Computed values

Calculations on the (101) surface of FeCo4Ga (space group C2/m) with DFT (r2SCAN) yield a vacuum work function of 4.76 eV.
With DFT (r2SCAN), we obtain for the (100) surface of V8Cr (space group I4/mmm) a surface energy γ of 2.45 J m⁻².
Calculations on FeAlF5 (space group Immm) with r²SCAN+U yield a mean atomic volume of 11.8 Å^3/atom. As measured, it has a volume of 11.71 Å³/atom (diffraction).
Calculations on Ta2Cr2C3 (space group R-3m) with DFT (r2SCAN) yield a theoretical VBM–CBM gap of 0.00 eV.
Calculations on AgCdInS3 (space group Cc) with r²SCAN+rVV10 yield a shear modulus G of 14 GPa and a tensile modulus of 39 GPa.
Calculations on ε-copper(I) antimonide with DFT (r2SCAN) yield a shear modulus G of 25 GPa and a tensile modulus of 70 GPa.
Calculations on Tl2ZrSe3 (space group P21/m) with DFT (r2SCAN) yield a ρ of 7.07 g/cm³, a formation energy with respect to competing phases of -16 meV atom⁻¹ and a cohesive energy Ec of 3.97 eV atom⁻¹.
Calculations on Na8As2Se (space group C2/m) with r²SCAN+rVV10 yield a bulk elastic modulus of 23 GPa.